With hybrid DFT (HSE06), we obtain for the (010) surface of Pd13Sn2 (P-1) (11.9 Å film) a calculated band gap of 0.00 eV. With DFT (r2SCAN), we obtain for lanthanum monogermanide (P21/m, monoclinic) a volume of 27.1 Å³ per atom. In experiments on LaGe (Cmcm), the volume is 26.46 Å³/atom (diffraction). With DFT (r2SCAN), we obtain for the (110) surface of Cd2HgTe3 (Cmc21) (13.8 Å film) an ionization potential of 5.47 eV. Calculations on a (110) slab of GaIr2W (P4/mmm, tetragonal) (slab thickness = 10.0 Å) with r2SCAN+SOC (remark: doubtful) yield a density of states within about 0.2 eV of the Fermi level of 0.563 states/eV per atom. Calculations on substitutional Li on the Al site in AlPd2 (Pnma, orthorhombic) (substitution level 1/8) with AM05 yield a density of states within about 0.4 eV of the Fermi level of 0.348 states/eV per atom. With r2SCAN+SOC, we obtain for In substituting for Sn (6-fold site) in Pt2AuSn4 (R-3m) (1 in 16) a density of states within about 0.4 eV of the Fermi level of 0.323 states/eV per atom. With hybrid DFT (HSE06), we obtain for a neutral Ta-on-Zn antisite defect in Al2TaZn (P4/mmm, tetragonal) (32-atom cell, μi = μi(pure element)) (remark: doubtful: it includes the strain energy of another functional's geometry) a formation energy of -0.05 eV. With r2SCAN+D3(BJ), we obtain for substitutional Sb on the Ta site in 2H-tantalum diselenide (substitution level 1/8) a lattice constant a of 3.504 Å, a lattice constant c of 12.98 Å, a mean distance from the doped site to its 6 nearest neighbours of 2.753 Å and a change in volume per atom of 3.328 %. Calculations on a (10-11) slab of potassium trifluorostannate(II) (R-3, rhombohedral) (slab thickness = 10.7 Å) with HISS yield a calculated band gap of 5.13 eV. With DFT (LDA), we obtain for HfZr4Zn5 (P4/mmm) a calculated gap between filled and empty levels of 0.000 eV. With DFT (PBEsol), we obtain for the (010) surface of La3PtCu (C2/m) (4.0 Å film) a work function of 2.67 eV. Calculations on Bi3SbY4Zr4 (Amm2, orthorhombic) with PET-OMat-S (machine-learned potential) yield a shear modulus (Hill average) of 35.22 GPa, a Young's modulus (Hill average) of 91.34 GPa, a highest zone-centre vibration of the computed cell of 203.1 cm⁻¹, an energy of mixing from YZrSb and YZrBi in the I4/mmm structure of 1.132 meV/atom, a Poisson's ratio (Hill average) of 0.296 and a longitudinal speed of sound in a polycrystal of 3.973 km/s.